Formula & Symmetry & System & expt. & Functional & Remark & Result \\
\hline
2H-ScCuO$_2$ & - & +2.4% (10$\bar{1}$0) biaxial strain, out-of-plane dimension fixed & - & rigid-ion Morse (force field) & without LO-TO splitting & ω$_{max}$(Γ) 748 cm^-1 \\
Ge$_4$S$_7$Se & R3m & - & - & SevenNet-l3i5 (machine-learned potential) & - & second-order elastic constant C$_{44}$ 21.49 GPa \\
La2LuAlO6 & C2/m & -3.6% uniaxial strain along [010] & - & LAK & - & average volume per atom 13 A^3/atom \\
PdNiGeSi & P21/m & +1.5% biaxial strain in the (001) plane & - & DFT-PBE & - & a-axis lattice constant 5.570 Å; lattice parameter b 3.501 Å; lattice parameter c 6.008 Å; crystallographic density D$_x$ 7.535 g cm⁻³; ⟨d$_{NN}$⟩ 2.394 Å; minimum first-shell distance around Pd 2.462 Å \\
RuCoPtSi$_6$ & Imm2 & +1.5% (100) biaxial strain, out-of-plane dimension fixed & - & PET-MAD-S 1.6 (machine-learned potential) & doubtful: it relaxed to a cell whose proportions differ from the given one's by over 8% & strain energy E$_s$ 6.184 meV atom⁻¹; average in-plane stress (tensile positive) 4.441 GPa \\
K$_2$TaNbO$_6$ & Fm$\bar{3}$m & - & - & DFT-PBE & - & average volume per atom 13 A^3/atom \\
w-BN & - & - & formation enthalpy -263.2 kJ/mol (powder, 298.15 K, fluorine bomb calorimetry) & vdW-DF-cx & - & formation energy -1.4 eV/atom \\
YAgO$_2$ & P6$_3$/mmc & - & - & DFT (LDA) & - & calculated E$_{gap}$ 2.4 eV \\